First-principles data

[PET-OMat-S (machine-learned potential)] Mg3Hg5S5Te3 in No. 156: elastic constant C44 = 11.31 GPa, Poisson's ratio (Hill) = 0.355, polycrystalline P-wave velocity = 3.205 km s⁻¹, speed of sound (shear waves, polycrystal) = 1.518 km s⁻¹, Debye characteristic temperature from elastic data = 165.3 K
[PET-OMAD-S (machine-learned potential)] ordered ZnS0.75Te0.25 in No. 156: elastic constant C44 = 25.12 GPa, Poisson's ratio (Hill) = 0.308, polycrystalline P-wave velocity = 4.726 km s⁻¹, speed of sound (shear waves, polycrystal) = 2.491 km s⁻¹, Debye characteristic temperature from elastic data = 299.3 K
[MACE-MPA-0 (machine-learned potential)] CsScO2 in P63/mmc: elastic constant C44 = 29.76 GPa, Poisson's ratio (Hill) = 0.272, polycrystalline P-wave velocity = 5.484 km s⁻¹, speed of sound (shear waves, polycrystal) = 3.070 km s⁻¹, Debye characteristic temperature from elastic data = 399.0 K
[PET-OMAD-S (machine-learned potential)] Mo2RuNi in No. 123: elastic constant C44 = 149.9 GPa, Poisson's ratio (Hill) = 0.297, polycrystalline P-wave velocity = 6.183 km s⁻¹, speed of sound (shear waves, polycrystal) = 3.320 km s⁻¹, Debye characteristic temperature from elastic data = 463.0 K
[SevenNet-l3i5 (machine-learned potential)] Mo4Cr in No. 87: elastic constant C44 = 34.72 GPa, Poisson's ratio (Hill) = 0.421, polycrystalline P-wave velocity = 5.482 km s⁻¹, speed of sound (shear waves, polycrystal) = 2.023 km s⁻¹, Debye characteristic temperature from elastic data = 276.6 K
[PET-MAD-S 1.6 (machine-learned potential)] Cd2CuInS4 in No. 121: elastic constant C44 = 30.24 GPa, Poisson's ratio (Hill) = 0.361, polycrystalline P-wave velocity = 4.365 km s⁻¹, speed of sound (shear waves, polycrystal) = 2.033 km s⁻¹, Debye characteristic temperature from elastic data = 238.9 K
[PET-OMAD-S (machine-learned potential)] BaAl2SiSn in P3m1: elastic constant C44 = 9.13 GPa, Poisson's ratio (Hill) = 0.367, polycrystalline P-wave velocity = 3.893 km s⁻¹, speed of sound (shear waves, polycrystal) = 1.783 km s⁻¹, Debye characteristic temperature from elastic data = 201.1 K
[PET-MAD-S 1.6 (machine-learned potential)] GaVO4 in No. 82: elastic constant C44 = 7.75 GPa, Poisson's ratio (Hill) = 0.073
[PET-OMat-S (machine-learned potential)] SrRuIrGa2 in No. 119: elastic constant C44 = 16.15 GPa, Poisson's ratio (Hill) = 0.342, polycrystalline P-wave velocity = 3.381 km s⁻¹, speed of sound (shear waves, polycrystal) = 1.658 km s⁻¹, Debye characteristic temperature from elastic data = 205.2 K
[PET-OMAD-S (machine-learned potential)] MoTi4C5 in No. 87: elastic constant C44 = 133.3 GPa, Poisson's ratio (Hill) = 0.252, polycrystalline P-wave velocity = 9.115 km s⁻¹, speed of sound (shear waves, polycrystal) = 5.246 km s⁻¹, Debye characteristic temperature from elastic data = 808.1 K
[PET-OMat-S (machine-learned potential)] CePdSb in No. 194: elastic constant C44 = 31.32 GPa, Poisson's ratio (Hill) = 0.314, polycrystalline P-wave velocity = 3.686 km s⁻¹, speed of sound (shear waves, polycrystal) = 1.918 km s⁻¹, Debye characteristic temperature from elastic data = 219.5 K
[PET-OMat-S (machine-learned potential)] LaRu2GeAs in No. 107: elastic constant C44 = 65.80 GPa, Poisson's ratio (Hill) = 0.259, polycrystalline P-wave velocity = 4.876 km s⁻¹, speed of sound (shear waves, polycrystal) = 2.781 km s⁻¹, Debye characteristic temperature from elastic data = 345.0 K
[MACE-MPA-0 (machine-learned potential)] Mo2Ru4RhAl in No. 166: elastic constant C44 = 74.32 GPa, Poisson's ratio (Hill) = 0.365, polycrystalline P-wave velocity = 6.425 km s⁻¹, speed of sound (shear waves, polycrystal) = 2.960 km s⁻¹, Debye characteristic temperature from elastic data = 406.7 K
[MACE-MPA-0 (machine-learned potential)] Ni6HfAl in No. 187: elastic constant C44 = 53.54 GPa, Poisson's ratio (Hill) = 0.333, polycrystalline P-wave velocity = 5.129 km s⁻¹, speed of sound (shear waves, polycrystal) = 2.567 km s⁻¹, Debye characteristic temperature from elastic data = 372.7 K
[PET-OMAD-S (machine-learned potential)] NaLiBe2P2 in No. 164: elastic constant C44 = 23.99 GPa, Poisson's ratio (Hill) = 0.199, polycrystalline P-wave velocity = 7.255 km s⁻¹, speed of sound (shear waves, polycrystal) = 4.447 km s⁻¹, Debye characteristic temperature from elastic data = 590.1 K
[PET-MAD-S 1.6+D3(BJ) (machine-learned potential)] K4InIBr4 in No. 87: elastic constant C44 = 4.19 GPa, maximum zone-centre phonon frequency ω_max of the modelled cell = 135.9 1/cm, energy of mixing ΔE_mix (reference states: K4InBr5 and K4InI5, both in space group I4/m) = 5.408 meV/atom, Poisson's ratio (Hill) = 0.294, polycrystalline P-wave velocity = 2.873 km s⁻¹, speed of sound (shear waves, polycrystal) = 1.551 km s⁻¹
[MACE-MPA-0 (machine-learned potential)] SrTa2S6 in No. 162: elastic constant C44 = 10.17 GPa, maximum zone-centre phonon frequency ω_max of the modelled cell = 350.2 1/cm, Poisson's ratio (Hill) = 0.344, polycrystalline P-wave velocity = 3.700 km s⁻¹, speed of sound (shear waves, polycrystal) = 1.804 km s⁻¹, Debye characteristic temperature from elastic data = 205.9 K
[PET-OMat-S (machine-learned potential)] AgInSiTe4 in No. 82: elastic constant C44 = 16.94 GPa, Poisson's ratio (Hill) = 0.259, polycrystalline P-wave velocity = 2.835 km s⁻¹, speed of sound (shear waves, polycrystal) = 1.616 km s⁻¹, Debye characteristic temperature from elastic data = 166.2 K
[SevenNet-l3i5 (machine-learned potential)] KAg2PSe4 in No. 121: elastic constant C44 = 9.00 GPa, Poisson's ratio (Hill) = 0.366, polycrystalline P-wave velocity = 2.851 km s⁻¹, speed of sound (shear waves, polycrystal) = 1.311 km s⁻¹, Debye characteristic temperature from elastic data = 146.3 K
[DFT-r2SCAN] B2 FeSi, at p = 9 GPa: elastic constant C44 = 137.8 GPa, Poisson's ratio (Hill) = 0.288, polycrystalline P-wave velocity = 8.552 km s⁻¹, speed of sound (shear waves, polycrystal) = 4.668 km s⁻¹, Debye characteristic temperature from elastic data = 723.2 K; vs observed: FeSi (P213) at ambient pressure: Debye temperature = 690 K (from elastic constants, ultrasonic elastic constants)
[DFT-PBEsol] AgIn2SbTe2 in I-4m2: elastic constant C44 = 21.47 GPa, Poisson's ratio (Hill) = 0.337, polycrystalline P-wave velocity = 3.322 km s⁻¹, speed of sound (shear waves, polycrystal) = 1.648 km s⁻¹, Debye characteristic temperature from elastic data = 170.6 K
[HISS] Cs2MoBr5 in No. 123 (remark: not the ground state): elastic constant C44 = 5.00 GPa, highest spin moment of any atom = 2.452 Bohr magnetons, Poisson's ratio (Hill) = 0.251, polycrystalline P-wave velocity = 2.223 km s⁻¹, speed of sound (shear waves, polycrystal) = 1.283 km s⁻¹, Debye characteristic temperature from elastic data = 123.9 K
[rev-vdW-DF2] ScNiSn in No. 216: elastic constant C44 = 33.82 GPa, Poisson's ratio (Hill) = 0.315, polycrystalline P-wave velocity = 4.934 km s⁻¹, speed of sound (shear waves, polycrystal) = 2.563 km s⁻¹, Debye characteristic temperature from elastic data = 318.7 K
[Stillinger-Weber (force field)] Zn5S2Se2Te in I-4m2: elastic constant C44 = 31.37 GPa, Poisson's ratio (Hill) = 0.339, polycrystalline P-wave velocity = 5.046 km s⁻¹, speed of sound (shear waves, polycrystal) = 2.492 km s⁻¹, Debye characteristic temperature from elastic data = 293.4 K